DFT results

HISS+SOC run on IrPtSi (110) [F-43m], 8.0 Å thick layer finished: calculated band-gap energy = 0.00 eV
r2SCAN+D3(BJ)-ATM run on LaSeSrTe [R3m], neutral Se_Te center, 28-atom supercell, elemental reference states finished: energy of formation = -0.68 eV
r2SCAN meta-GGA run on CuInSe2 [I-42m] finished: average volume per atom = 26.6 Å³ per atom; vs observed: CuInSe2 (I-42d): volume = 24.30 Å³/atom (293 K, diffraction)
HSE06 hybrid DFT run on Sn3Ge3Si [Cm], neutral Sn vacancy (site 5 of 6), 42-atom cell, from the pure elements (remark: doubtful: it includes the strain energy of another functional's geometry) finished: energy of formation = 2.20 eV
vdW-DF-cx run on At4MgSn [C2/m] finished: calculated band-gap energy = 1.50 eV
PET-OMAD-S (machine-learned potential) run on PtZnZr4 [C2/m] finished: modulus of rigidity (Hill average) = 37.05 GPa, E_Hill = 100.3 GPa, Poisson's ratio from the Hill-averaged bulk and shear moduli = 0.354, polycrystalline longitudinal sound velocity = 4.300 km s⁻¹, shear sound speed (polycrystalline) = 2.045 km s⁻¹, θD from elastic constants = 254.3 K
HSE06 hybrid DFT run on Ag3Mg3Pd2 [P-62m] finished: average DOS within approximately ±0.2 eV of the Fermi level = 0.296 states/eV per atom
r2SCAN+SOC run on Nb9Ta2 [C2/m] finished: average DOS within approximately ±0.4 eV of the Fermi level = 1.364 states/eV per atom